compound	symmetry	case	theory	cell volume per atom [Å^3/atom]	observed
tetragonal CdSe2Zn	P-4m2	ε_biax = -2% in the (001) plane	Stillinger-Weber (force field)	25	-
RuB	I41md	-	BEEF-vdW	10	-
rhombohedral HgMgSeTe	R3m	-	r2SCAN meta-GGA	31	-
trigonal CsInMo2O8	P-3m1	-	HSE06 hybrid DFT	21	-
In3GaAlN5	R3m	-	PET-OMat-S (machine-learned potential)	14	-
β-mercuric sulfide	F-43m	-	r2SCAN0	26	volume = 25.05 Å³/atom (diffraction)
Ca2Pt3Ag	R-3m	-	r2SCAN+SOC	19	-
Ba2STe	R-3m	-	MS0	38	-
tetragonal Al5As4Sb	I-4	uniaxial [001] strain of -0.8%	GFN1-xTB (tight binding)	22	-
WC-type SeZr	P-6m2	-	GFN1-xTB (tight binding)	22	-
CN	Pnnm	+0.5% uniaxial strain along [010]	MACE-MPA-0+D3(BJ) (machine-learned potential)	6	-
tetragonal B7N4P3	I-4m2	at a pressure of 4.5 GPa	PET-OMAD-S (machine-learned potential)	8	-